PBEsol+DMFT predicts that Fe<sub>6</sub>Co<sub>3</sub>SiGe<sub>2</sub> [C2/m, #12] has a largest local d moment surviving at long times in the paramagnet of 1.881 μB and a largest instantaneous d-electron local moment of 2.362 μB.
PET-OMAD-S (machine-learned potential) gives ordered CdS<sub>0.5</sub>Te<sub>0.5</sub> [Pmn2<sub>1</sub>, #31] (at 2 gigapascals) a volume per atom of 28 Å^3/atom.
rVV10 predicts that skippenite (Bi<sub>2</sub>Se<sub>2</sub>Te) (+1.2% shear deformation between [1-100] and [11-20]) has a calculated direct band gap of 0.448 eV. When unstrained Bi2Se2Te (alloy, R-3m) is measured, the band gap is 0.25 eV (ARPES at 10-80 K).
r2SCAN predicts that rock salt carborundum has a density of states within about 0.2 eV of the Fermi energy of 0.113 states/eV per atom and an energy per atom referenced to the P63mc structure of 834.1 meV atom⁻¹.
PBEsol predicts that Ba3Zn2As4 [C2/m] has a frequency of the lowest Γ-point optical mode (negative values denote imaginary frequencies) of 61.25 cm^-1.
PBEsol gives CsCl-type CsBr [Pm-3m] a bulk modulus B<sub>0</sub> of 16 GPa. Experiment gives CsBr (Pm-3m) a bulk modulus of 15.5 GPa (CsCl type).
PBEsol predicts that Ag<sub>2</sub>ZnSnS<sub>2</sub>Te<sub>2</sub> [Fmm2, #42] has a volume per atom of 26 Å^3/atom.
HSE06 predicts that delta-Pd<sub>2</sub>Al<sub>3</sub> (biaxially strained by +2% in the (11-20) plane) has a frequency of the lowest Γ-point optical mode (negative values denote imaginary frequencies) of 135.6 cm^-1.
evGW0@r2SCAN predicts that Rb2LiSbCl6 [Fm-3m, no. 225] has a calculated band gap of 5.0 eV.
PBEsol predicts that CsRbK<sub>2</sub>Cd<sub>4</sub>As<sub>4</sub> [C2/m, #12] (under uniaxial strain of -1.2% in the [001] direction) has an energy difference ΔE with respect to the unstrained lattice of 0.873 meV atom⁻¹ and a uniaxial stress σ (positive in tension) of -0.781 GPa.
PBEsol predicts that c-boron nitride (under uniaxial strain of +2% in the [001] direction) has a volume per atom of 6 Å^3/atom. As measured, unstrained BN (F-43m) has a volume of 5.91 Å³/atom (diffraction).
PET-OMat-S (machine-learned potential) gives CrAg<sub>3</sub>Te<sub>4</sub> [P-43m, #215] a polycrystalline shear modulus in the Voigt-Reuss-Hill approximation of 14.12 GPa, an E<sub>VRH</sub> of 35.05 GPa, a stiffness matrix element C11 of 34.57 GPa, a stiffness matrix element C12 of 16.53 GPa, a stiffness matrix element C44 of 19.07 GPa and a Hill-averaged Poisson ratio of 0.241.